Simulation summary

At the DFT-HSE06 level, ZnTe in F-43m shows a computed direct band gap of 2.283 eV. Experimentally, it has a band gap of 2.3 eV (bulk).

According to DFT-PBE, the sodium indium selenide NaInSe2 in R-3m has a computed direct band gap of 1.114 eV.

According to DFT-HSE06, tetragonal lead titanium oxide in P4mm has a computed direct band gap of 3.684 eV.

According to PBE+D3(BJ), the strontium zinc nitride Sr2ZnN2 in I4/mmm (using the Ca2ZnN2 cell parameters) has a computed direct band gap of 0.794 eV.

According to GW (G₀W₀@PBEsol), the yttrium aluminum nitride YAlN2 in P3m1 (+2% isotropic strain within the (0001) plane) has a computed direct band gap of 3.011 eV.

According to HSE06@PBE, t-zirconium oxide (+3% isotropic strain within the (001) plane) has a computed direct band gap of 5.550 eV. In the lab, ZrO2 (tetragonal, P42/nmc) shows a smallest direct gap of 5.87 eV (film, nanostructure, 5 nm layers in Al2O3 nanolaminate, Al2O3 absorption subtracted, optical transmission and reflection).

According to mBJ, TiSi2C3 in P3m1 has a computed direct band gap of 1.671 eV.

According to GLLB-SC, cubic indium(III) phosphide in F-43m (at 6 GPa) has a computed direct band gap of 2.004 eV. In the lab, InP (cubic, F-43m) at ambient pressure shows a band gap of 1.34 eV (293 K).

At the PBE0 level, CsCl-type RbBr in Pm-3m shows a computed direct band gap of 6.168 eV. Measurements on RbBr (Fm-3m) find a band gap of 7.7 eV (single crystal).

According to HSE06@PBE, c-boron monoarsenide (uniaxial [111] strain of +3.6%) has a computed direct band gap of 3.369 eV. Experimentally, unstrained BAs (zinc blende, F-43m) has a smallest direct gap of 4.12 eV (300 K, spectroscopic ellipsometry).

According to GLLB-SC, B1 barium sulphide (+0.75% isotropic strain within the (111) plane) has a computed direct band gap of 4.472 eV. Experiment gives unstrained BaS (NaCl type, Fm-3m) a smallest direct gap of 3.94 eV (single crystal, 2 K, direct gap at X point).

According to HSE06@PBE, silver hydrogen fluoride in R-3m (using the NaHF2 cell parameters) has a computed direct band gap of 3.284 eV.

At the PBEsol+SOC level, NaCl-type barium monoselenide (uniaxial [110] strain of -1.5%) shows a computed direct band gap of 1.773 eV. Experimentally, unstrained BaSe (NaCl type, Fm-3m) has a smallest direct gap of 3.66 eV (single crystal, 2 K, direct gap at X point).

At the r²SCAN0 level, Pt2Ti2GeSi in P-4m2 shows a computed direct band gap of 2.568 eV.

At the WC level, the beryllium zinc selenide BeZnSe2 in R3m (under biaxial strain of +1.5% in the (0001) plane, other dimensions fixed) shows a computed direct band gap of 2.115 eV.

At the revPBE level, B2NP in P3m1 (at 3 GPa) shows a computed direct band gap of 0.889 eV.

According to PBE0@PBE, Zn2SeTe in P-4m2 (-2.4% isotropic strain within the (001) plane) has a computed direct band gap of 2.578 eV. Experimentally, unstrained ZnSe0.5Te0.5 (alloy, F-43m) has a band gap of 2.3 eV.

According to HSE06@PBE, MgGa2GeN4 in I-4 has a computed direct band gap of 3.268 eV.

At the LAK level, GaB2N2P in P3m1 shows a computed direct band gap of 1.697 eV.

At the DFT-HSE06 level, Ga3P2Sb in I-4m2 (using the Ga3As2Sb cell parameters) shows a computed direct band gap of 0.922 eV. As measured, Ga3P2Sb (alloy, F-43m) has a band gap of 1.65 eV (film).

At the mBJ level, cristobalite-type boron orthophosphate shows a computed direct band gap of 10.32 eV.

According to DFT-PBEsol, the magnesium mercury sulfide MgHgS2 in P-4m2 has a computed direct band gap of 1.041 eV.

According to HSE06@PBE, Al2BN3 in I-4m2 has a computed direct band gap of 4.635 eV.

According to DFT-HSE06, TiSiC2 in P-4m2 has a computed direct band gap of 1.061 eV.

At the DFT-HSE06 level, NaCl-type lithium bromide (at 15 GPa) shows a computed direct band gap of 7.384 eV. In experiments on LiBr (NaCl structure, Fm-3m) at ambient pressure, the band gap is 7.6 eV.

At the PBE0 level, wurtzite gallium(III) nitride in P63mc shows a computed direct band gap of 3.946 eV. As measured, it has a band gap of 3.39 eV (300 K).

According to HSE06@PBE, Al2GaPAs2 in P3m1 has a computed direct band gap of 2.164 eV.

At the DFT (LDA) level, AlGa2P2Sb in I-4m2 shows a computed direct band gap of 0.444 eV.

According to HSE06@PBE, beta-cristobalite silicon dioxide in I-42d (-1.5% isotropic strain within the (001) plane) has a computed direct band gap of 7.809 eV. When unstrained SiO2 (P42/mnm) is measured, the optical gap is 8.75 eV (single crystal, 290 K, optical absorption threshold).

At the DFT-PBEsol level, the scandium indium nitride Sc2InN3 in I4/mmm shows a computed direct band gap of 0.461 eV.

According to GW (G₀W₀@PBE), NaNCO in R3m (at 2 GPa) has a computed direct band gap of 7.970 eV.

According to PBE0@PBE, B2AsSb in R3m has a computed direct band gap of 2.803 eV.